Calculated properties

Task: estimate the r²SCAN+U result for V₂HfF₈ (C2/m).
Answer: average self-force constant of Hf 488 N/m, average self-force constant of V 226 N/m and average self-force constant of F 130 N/m

Q: What does HSE give for Ge2O3(SO4) (Pmn21)?
A: The electronic dielectric constant is 2.50, the index of refraction (n) is 1.58, the birefringence is 0.066, the below-bandgap Fresnel reflectance is 0.051 and the electronic polarisability is 11.2 Å³ per formula unit.

Q: What does r²SCAN give for Ti4CO (I41md)?
A: The superconducting transition temperature for μ* = 0.10 is 0.00 K and the superconducting transition temperature for μ* = 0.16 is 0.00 K.

Q: What does r²SCAN+U and HSE06 give for RbCr3O8 (C2/m)?
A: The largest ωLO among the polar modes is 1039 cm⁻¹.

Q: What does r²SCAN give for Sn₂K₂O₃ (I2₁3)?
A: The root-mean-square displacement of K along one axis at 298 K is 0.130 Å, the root-mean-square displacement of Sn along one axis at 298 K is 0.103 Å and the root-mean-square displacement of O along one axis at 298 K is 0.140 Å.

Task: estimate the r²SCAN+rVV10 result for In₄Se₃S (P6₃mc) (300 K).
Answer: median vg of heat-carrying phonons along the direction of lowest κ 1.1 km s⁻¹ and median τ of heat-carrying phonons along the direction of lowest κ 84 ps

Q: What does r²SCAN+rVV10 give for Ga₄TeSe₃ (P6₃mc) (600 K)?
A: The phononic part of the thermal conductivity is 5.5 W m-1 K-1, the lattice thermal conductivity without isotope scattering is 5.6 W m-1 K-1, the κL at 100 nm grain size is 3.6 W m-1 K-1, the lattice contribution to the thermal diffusivity is 3.5 mm²/s, the heat capacity at constant volume (Cv) is 1.57 MJ/(m³ K) and the anharmonic phonon line width in % of frequency (heat-capacity-weighted average) is 1.9.

Q: What does r²SCAN+U give for MnGeO4 (Cmmm) (at 300 K)?
A: The intragrain lattice thermal conductivity along a for a grain size of 100 nm is 22 W m-1 K-1, the lattice thermal conductivity κL of an individual 100 nm crystallite along the b axis is 18 W m-1 K-1 and the intragrain lattice thermal conductivity along c for a grain size of 100 nm is 36 W m-1 K-1.

Q: What does r²SCAN give for CdAg₄Ge₂S₇ (Cc)?
A: The centroid of the Ag-projected phonon DOS is 66 cm⁻¹, the centroid of the Cd-projected phonon DOS is 92 cm⁻¹, the centroid of the Ge-projected phonon DOS is 202 cm⁻¹ and the centroid of the S-projected phonon DOS is 250 cm⁻¹.

Task: estimate the HSE06 + SOC result for Sn₂InBi₃Se₈ (C2/m).
Answer: thermoelectric power of the undoped crystal along its lowest-resistivity direction at room temperature -165 uV/K, thermoelectric power of the undoped crystal along its lowest-resistivity direction at 600 K -116 uV/K, thermoelectric power of the undoped crystal along its lowest-resistivity direction at 900 K -94 uV/K, intrinsic S at room temperature along the principal axis with the second-largest σ -172 uV/K, intrinsic S at T = 600 K along the principal axis with the second-largest σ -131 uV/K and intrinsic S at T = 900 K along the principal axis with the second-largest σ -105 uV/K

Task: estimate the r²SCAN result for H₃O₅LiS (Pna2₁).
Answer: elastic stiffness constant C44 16.1 GPa, elastic stiffness constant C55 16.5 GPa and elastic stiffness constant C66 19.8 GPa

Q: What does GGA-PBEsol give for Gd₂SrO₄ (Pnma)?
A: The electronic dielectric constant is 4.61, the ε_ionic is 19.6, the index of refraction (n) is 2.15, the birefringence is 0.068, the below-bandgap Fresnel reflectance is 0.133 and the electronic polarisability is 13.5 Å³ per formula unit.

Q: What does r²SCAN and HSE06 give for La3NiInS7 (P63) (remark: signs depend on the cell's orientation)?
A: The e14 is -0.04 C/m², the e15 is 0.05 C/m², the e31 is 0.06 C/m² and the e33 is -1.00 C/m².

Task: estimate the r²SCAN result for Pd₄La₃Ge₄ (Immm).
Answer: electrical resistivity along the a axis at room temperature 64 μΩ·cm, resistivity ρb at room temperature 79 μΩ·cm and electrical resistivity along the c axis at room temperature 130 μΩ·cm

Task: estimate the r²SCAN result for beta-Y₂NCl₃.
Answer: εs 8.2

When CuCaO2 (infinite-layer, P4/mmm) is measured, the highest zone-centre phonon is 573 cm⁻¹ (film, 300 K, infrared reflectivity).
Q: What does r²SCAN give for CuCaO₂ (Cmmm) (remark: has imaginary modes; without LO-TO splitting)?
A: The maximum zone-center phonon frequency (no LO-TO splitting) is 547 cm⁻¹.

Task: estimate the r²SCAN result for double perovskite BiNdSr₂O₆.
Answer: largest ωLO among the polar modes 626 cm⁻¹

Task: estimate the HSE result for NiEr₂As₂ (P6₃/mmc).
Answer: intrinsic Seebeck coefficient along the a axis at room temperature -9 uV/K, intrinsic Seebeck coefficient along the a axis at 600 K -17 uV/K, intrinsic Seebeck coefficient along the a axis at 900 K -21 uV/K, intrinsic Seebeck coefficient along the c axis at room temperature -14 uV/K, intrinsic Seebeck coefficient along the c axis at 600 K -32 uV/K and intrinsic Seebeck coefficient along the c axis at 900 K -51 uV/K

Task: estimate the r²SCAN + SOC result for holes in strontium peroxide (I4/mmm).
Answer: S (600 K, doping 1e+18 cm⁻³) 813 uV/K, S (600 K, doping 1e+19 cm⁻³) 615 uV/K, S (600 K, doping 1e+20 cm⁻³) 417 uV/K and S (600 K, doping 1e+21 cm⁻³) 228 uV/K

Q: What does HSE06 + SOC give for Na2PtC2 (P-3m1)?
A: The intrinsic conductivity per unit relaxation time (σ/τ) at room temperature is 2.9e-05 ×10¹⁸ per Ω m s, the intrinsic conductivity per unit relaxation time (σ/τ) at T = 600 K is 0.037 ×10¹⁸ per Ω m s and the intrinsic conductivity per unit relaxation time (σ/τ) at T = 900 K is 0.51 ×10¹⁸ per Ω m s.

Q: What does r²SCAN+rVV10 give for magnesium tetrafluoroborate (C2/m)?
A: The cv at 298 K is 0.937 J g⁻¹ K⁻¹.

Q: What does HSE give for AgCuGaF6 (C2/c)?
A: The electronic dielectric constant is 2.28, the index of refraction (n) is 1.51, the birefringence is 0.055, the below-bandgap Fresnel reflectance is 0.041 and the electronic polarisability is 8.75 Å³ per formula unit.

Task: estimate the r²SCAN+rVV10 result for BiMgSrF (P4/nmm) (600 K).
Answer: phononic part of the thermal conductivity 1.4 W m-1 K-1, lattice thermal conductivity without isotope scattering 1.4 W m-1 K-1, κL at 100 nm grain size 1.2 W m-1 K-1, lattice contribution to the thermal diffusivity 0.81 mm²/s, heat capacity at constant volume (Cv) 1.70 MJ/(m³ K) and anharmonic phonon line width in % of frequency (heat-capacity-weighted average) 5.8

Task: estimate the r²SCAN+rVV10 result for scandium formate (R3̄c).
Answer: root-mean-square displacement of Sc along one axis at 0 K 0.050 Å, root-mean-square displacement of H along one axis at 0 K 0.146 Å, root-mean-square displacement of C along one axis at 0 K 0.065 Å and root-mean-square displacement of O along one axis at 0 K 0.079 Å